r²SCAN+rVV10 run on ZnCa2Te (No. 225) finished: highest magnetic moment on any atom = 0.08 μB, magnetization = 0.04 T, magnitude of the spin polarization at the Fermi level = 7 %
r²SCAN+rVV10 run on AgLuTe2 (No. 141) finished: mass per unit volume = 8.01 g/cm3, formation energy with respect to competing phases = 79 meV atom⁻¹, cohesive energy per atom = 4.11 eV/atom; vs expt.: AgLuTe2 (trigonal, CuScS2 type, P3m1): density 8.06 g/cm³ (X-ray)
a calculation of effective masses (r²SCAN on HSE06's structure, without spin-orbit coupling) run on Sn2ZnMgO6 (No. 146) finished: mean hole effective mass mh* = 3.20 mₑ, DOS effective mass of electrons mde = 0.27 mₑ, smallest principal value of the conduction-band effective mass tensor = 0.28 mₑ, maximum directional electron effective mass = 0.28 mₑ, splitting between the lowest and next conduction bands at the conduction band minimum = 4.24 eV, m*_DOS,h = 4.96 mₑ
vdW-DF-cx run on TlSbS2 (No. 166) finished: average volume per atom = 25.2 A^3/atom; vs expt.: TlSbS2 (P-1): volume 26.66 Å³/atom (diffraction)
r²SCAN+rVV10 run on NiBaS2 (No. 129) finished: highest magnetic moment on any atom = 1.01 μB, magnetization = 0.00 T, magnitude of the spin polarization at the Fermi level = 0.0 %, FM stabilisation energy against the most favourable competing order = -52 meV per magnetic atom
r²SCAN run on Li4Al3Ge3O12Cl (P-43n) finished: piezoelectric d coefficient for hydrostatic loading = 0.0 pC/N, max. piezoelectric shear coefficient d_shear = 5.1 pC/N, max. thickness-shear k² = 2.2 %
r²SCAN run on Tl3MoO3F3 (R3) finished: average volume per atom = 18.4 A^3/atom
r²SCAN run on RbTl2F3 (P4/mmm) finished: calculated direct band gap = 3.01 eV
r²SCAN run on PdRhLiGe (No. 216) finished: mass per unit volume = 9.20 g/cm3, formation energy with respect to competing phases = 9 meV atom⁻¹, cohesive energy per atom = 4.37 eV/atom, density of states at the Fermi energy = 0.38 per eV per atom
r²SCAN run on ZnCN2 (No. 166) finished: net magnetic moment μ = 0.00 μ_B/atom
r²SCAN run on PtPdLa2P2 (No. 187) finished: formation energy from the elements = -1.50 eV/atom
r²SCAN run on NbPbO3 (No. 221) finished: formation energy from the elements = -2.17 eV/atom
r²SCAN+rVV10 run on Sn3ZnCuP5 (No. 1) finished: average volume per atom = 22.4 A^3/atom
r²SCAN run on Pd2La2AsP (No. 187) finished: average volume per atom = 21.8 A^3/atom
r²SCAN run on ScMnRh2 (Fm-3m) finished: highest magnetic moment on any atom = 3.96 μB, magnetization = 0.86 T, magnitude of the spin polarization at the Fermi level = 44 %, FM stabilisation energy against the most favourable competing order = 30.8 meV per magnetic atom
r²SCAN run on ZrThP2 (No. 166) finished: net magnetic moment μ = 0.00 μ_B/atom
HSE run on LiCaN (Pnma) finished: calculated band-gap energy = 2.40 eV
r²SCAN+rVV10 run on Cs2AgAlAs2 (Ibam) finished: calculated direct band gap = 1.24 eV
r²SCAN run on Rh2CuSe4 (No. 227) finished: degree of current spin polarization (negative when minority-spin dominated) = 0.0 %, lowest Drude plasma frequency in any crystal direction = 1.86 eV, plasma frequency maximized over polarization directions = 1.86 eV, resistivity–mean free path product = 28.0 10⁻¹⁶ Ω m², resistivity × electron MFP, best axis = 28.0 10⁻¹⁶ Ω m², highest ρλ among the transport axes = 28.0 10⁻¹⁶ Ω m²
r²SCAN+rVV10 run on TaTe2O6Cl (No. 2) finished: mass per unit volume = 5.75 g/cm3, cohesive energy per atom = 4.98 eV/atom
r²SCAN run on BeMoLiB2 (No. 119) finished: average volume per atom = 8.7 A^3/atom
r²SCAN run on BaHfAs2O8 (No. 12) finished: formation energy from the elements = -2.42 eV/atom
r²SCAN run on ThIBr (No. 194) finished: width of the transparency window above the lowest plasmon = 0.00 eV, bandwidth of hyperbolic dispersion = 0.25 eV, C* value in CIELAB colour space = 11, L* = 53, CIELAB a* = 10, color coordinate b* = 4
DD-RSH-CAM with spin-orbit coupling run on rhombohedral LaGaO3 (R-3c) finished: calculated difference between the lowest direct and fundamental band gaps (E_dir − Eg) in DD-RSH-CAM = 0.08 eV
r²SCAN+rVV10 run on Au2KP (No. 129) finished: min ω_opt(Γ) = 47 cm-1, highest phonon frequency at Γ with the non-analytical term correction = 307 cm-1
r²SCAN run on WVCsO6 (No. 5) finished: net magnetic moment μ = 0.00 μ_B/atom
evGW0 run on AgCdScI6 (P312) finished: calculated band-gap energy = 2.65 eV
r²SCAN run on Pb2MgH (No. 164) finished: mass per unit volume = 8.51 g/cm3, cohesive energy per atom = 2.44 eV/atom, density of states at the Fermi energy = 0.333 per eV per atom
r²SCAN run on BaBPO5 (No. 152) finished: mass per unit volume = 4.18 g/cm3, formation energy with respect to competing phases = -24 meV atom⁻¹, cohesive energy per atom = 6.13 eV/atom
HSE run on CrCs3N3 (No. 12) finished: calculated band-gap energy = 1.77 eV
r²SCAN+rVV10 run on La2SiTe (R-3m) finished: average volume per atom = 32.4 A^3/atom
r²SCAN+rVV10 run on Nb4C2PCl2 (R3m) finished: formation energy from the elements = -1.05 eV/atom